DFT results

Within DFT (r2SCAN), a nanosheet of W2Mo2S7Se [#6] (1-layer) (remark: doubtful) is found to have an ionization potential of 5.79 eV.
A sheet of orthorhombic GeS [Pnma] (1 layer) was studied in DFT (LDA), where its ionization potential equals 4.73 eV. As measured, GeS (orthorhombic layered, Pnma) has an ionisation energy of 5.74 eV (XPS).
Within PBE0@PBE, the zinc blende ZnS(110) surface [#216] (thickness t = 3.8 Å) is found to have an ionization potential of 7.31 eV. In experiments on the (110) surface of ZnS (F-43m), the ionisation energy is 7.5 eV ((110) face, photoemission).
Within DFT (PBEsol), the ordered In0.8Al0.2As(11-20) surface [#160] (thickness t = 4.2 Å) is found to have an ionization potential of 5.23 eV.
Within r2SCAN+rVV10, a nanosheet of BiSbSeTe2 [#160] (1-layer) (remark: doubtful) is found to have an ionization potential of 5.74 eV.
The (010) surface of M'-YTaO4 [P2/c] (16.3 Å film) was studied in HSE06@PBE, where its ionization potential equals 8.84 eV.
the beta-SiC(110) surface (d_slab = 10.8 Å, hydrogen termination) was studied in DFT (PBE), where its ionization potential equals 5.08 eV.
Within DFT (r2SCAN), a nanosheet of In2AlGaSe4 is found to have an ionization potential of 5.58 eV.
Within PBE+D3(BJ), a nanosheet of ordered Sn0.5Ge0.5Se2 [#10] (1-layer) is found to have an ionization potential of 5.72 eV.
the Ta3N5(001) surface [#63] (thickness t = 5.2 Å) was studied in DFT (LDA), where its ionization potential equals 5.62 eV. Experiment gives Ta3N5 (orthorhombic, Cmcm) an ionisation energy of 6.2 eV (nanostructure, UPS).
Within hybrid DFT (HSE06), the ordered In0.5Ga0.5P(11-20) surface [#156] (thickness t = 8.1 Å) is found to have an ionization potential of 5.84 eV.
Within DFT (r2SCAN), the (100) surface of ZrO2 [Pca21] (8.0 Å film) (remark: doubtful: the cells may differ in a second way, such as a distortion that only some of them made, so their differences needn't come from the stated change) is found to have an ionization potential of 7.47 eV.
A nanosheet of Sb2Se3 [#62] (layer count 2) was studied in PBE0@PBE, where its ionization potential equals 5.60 eV. Experiment gives Sb2Se3 (orthorhombic, Pbnm setting, Pnma) an ionisation energy of 5.13 eV ((100) face, XPS valence band edge and secondary electron cut-off).
A nanosheet of Hf2TiSnS8 [#8] (1-layer) was studied in DFT (r2SCAN), where its ionization potential equals 6.66 eV.
Within DFT (r2SCAN), the MgCdZnO3(11-20) surface [#156] (thickness t = 4.7 Å) is found to have an ionization potential of 5.56 eV.
the CdSb(001) surface [#61] (thickness t = 17.1 Å) was studied in DFT (r2SCAN), where its ionization potential equals 4.60 eV.
A nanosheet of ordered GeS0.25Se0.75 was studied in DFT (LDA), where its ionization potential equals 4.43 eV.
Within DFT (PBEsol), In on the Cd site (In_Cd) in a sheet of CdCl2 (8.33% In-doped) is found to have an ionization potential of 5.28 eV.
the CaC2-type BaO2(110) surface (thickness t = 13.3 Å) was studied in DFT (PBEsol), where its ionization potential equals 3.22 eV.
Within hybrid DFT (HSE06), a nanosheet of SnZnSe2 [#160] (layer count 2) (remark: doubtful) is found to have an ionization potential of 6.73 eV.
Within DFT (PBE), the Si4C3Ge(010) surface [#8] (thickness t = 8.1 Å) is found to have an ionization potential of 4.77 eV.
Within hybrid DFT (HSE06), the ordered CdS0.5Se0.5(11-20) surface [#156] (thickness t = 8.4 Å) is found to have an ionization potential of 6.58 eV.
Within HSE06@PBE, the Zn4SSe2Te(11-20) surface [#156] (thickness t = 8.0 Å) is found to have an ionization potential of 6.08 eV.
A nanosheet of GaS was studied in RPBE, where its ionization potential equals 6.23 eV.
Within DFT (LDA), a nanosheet of 1T-SnSSe (layer count 3) (remark: doubtful) is found to have an ionization potential of 5.95 eV.
The (11-20) surface of LiNbS3 [R-3] (6.1 Å film) was studied in DFT (LDA), where its ionization potential equals 6.52 eV.
Within LAK, the (110) surface of cubic BAs [F-43m] (6.8 Å film) is found to have an ionization potential of 5.53 eV.
the Ge2BiSbTe5(010) surface [#8] (thickness t = 6.2 Å) was studied in DFT (PBEsol), where its ionization potential equals 4.53 eV.
Within DFT (PBEsol), the (010) surface of sinoite (Si2N2O) (thickness t = 11.0 Å) is found to have an ionization potential of 6.62 eV.
Within r2SCAN+D3(BJ)-ATM, the NbVO5(010) surface [#8] (thickness t = 9.2 Å) is found to have an ionization potential of 7.01 eV.
A nanosheet of Hf2SnS5O was studied in DFT (PBE) (remark: doubtful), where its ionization potential equals 6.26 eV.
Within DFT (PBEsol), the ordered Cd0.5Zn0.5Te(11-20) surface [#160] (thickness t = 8.9 Å) is found to have an ionization potential of 5.27 eV.